First-principles data

According to PBEsol, a substitutional W impurity at the Ti site in L12 Al3Ti (x_W = 6.25%) has a density of states within about 0.4 eV of the Fermi energy of 0.559 states/eV per atom.
According to PET-MAD-S 1.6 (machine-learned potential), CaBa8Se3Te6 (P31m) has an E_form of -2.21 eV per atom.
At the HISS level, InBiS3(001) surface (Pnma) (19.5 Å thin film) shows a computed band-gap energy of 2.74 eV. In experiments on InBiS3 (Pnma), the band gap is 1.3 eV (film, 500 nm, optical absorption).
At the r2SCAN+SOC level, the (010) surface of Ag3SF2 (Immm) (7.3 Å film) shows an electron work function of 5.16 eV.